Q: What does r²SCAN+rVV10 give for Nb2NiAl3 (P63/mmc)?
A: The DOS within ~0.4 eV of E_F is 0.457 states/eV per atom.

Task: estimate the PBEsol result for Li5InF8 (I-4m2).
Answer: softest optical mode frequency at q = 0 (negative if unstable) 69.75 cm⁻¹

Task: estimate the HSE06 result for NaCdSb (P63/mmc) (remark: doubtful: two programs disagree under PBEsol).
Answer: length of lattice vector c 8.632 angstrom

Task: estimate the PET-OMat-S (machine-learned potential) result for RhPt2NiAl4 (Cmmm).
Answer: B_0 177 GPa

Q: What does r²SCAN give for Sb (I4/mmm)?
A: The cell volume per atom is 27.9 Å³ per atom.
In experiments on Sb (R-3m), the volume is 30.21 Å³/atom (299 K, diffraction).

Q: What does PBEsol+DMFT give for ordered Ta0.5Nb0.5N (Pmma)?
A: The largest persistent d-electron local moment in the paramagnet is 0.000 μ_B, the largest unscreened (instantaneous) d-shell local moment is 1.566 μ_B and the mass enhancement m*/m is 1.038.

Q: What does MS2 give for La2PtRhP2 (P-6m2)?
A: The ΔH_f is -1.28 eV/atom.

Task: estimate the TPSS result for NiAs-type SnCu (P63/mmc).
Answer: ΔH_f -0.03 eV/atom

Task: estimate the MS-B86bl result for ZrPt2 (I4/mmm).
Answer: calculated electronic band gap 0.00 eV

Task: estimate the HSE06 result for Au5Al3 (Cmmm).
Answer: DOS within ~0.2 eV of E_F 0.178 states/eV per atom

Task: estimate the PBEsol result for VC (Cmcm) (on the lattice of VB).
Answer: DOS within ~0.2 eV of E_F 0.759 states/eV per atom and Fermi velocity averaged over the Fermi surface 3.706 10⁵ m/s

Task: estimate the PET-OMat-S+D3(BJ) (machine-learned potential) result for Cd3PbSTe3 (P3m1).
Answer: ΔH_f -0.33 eV/atom

Q: What does BEEF-vdW give for LaTiPd2 (P4/mmm) (constrained to the LaScPd2 lattice)?
A: The calculated electronic band gap is 0.00 eV.

Task: estimate the PBEsol result for VIr (Pm-3m) (remark: without LO-TO splitting).
Answer: highest optical phonon frequency at Γ 180 cm⁻¹

Task: estimate the LDA result for ordered In0.5Ga0.5Bi (P3m1) (constrained to the InGaSb2 lattice).
Answer: calculated electronic band gap 0.00 eV

Task: estimate the PBE0+SOC result for Al2GeS (I-42d).
Answer: B_0 69 GPa